DFT results

| compound | space group | case | theory | remark | result | lab value |
|---|---|---|---|---|---|---|
| ordered GaTe0.5Se0.5 | - | sheet | rev-vdW-DF2 | doubtful | electron affinity (EA) 4.10 eV | - |
| ordered Mg0.25Cd0.5Zn0.25S | #156 | - | HSE06@PBE | - | computed widest DOS gap near the Fermi level E_F 2.690 eV; computed HOMO-LUMO energy gap ΔE_HL 2.690 eV | - |
| ordered Sb2S0.5SeTe1.5 | #8 | - | PET-OMat-S+D3(BJ) (machine-learned potential) | - | formation enthalpy -0.20 eV atom⁻¹ | - |
| Au | #229 | - | DFT-PBE | - | mean atomic volume 18.0 Å^3/atom | Au (Fm-3m): volume = 16.88 Å³/atom (293 K, diffraction) |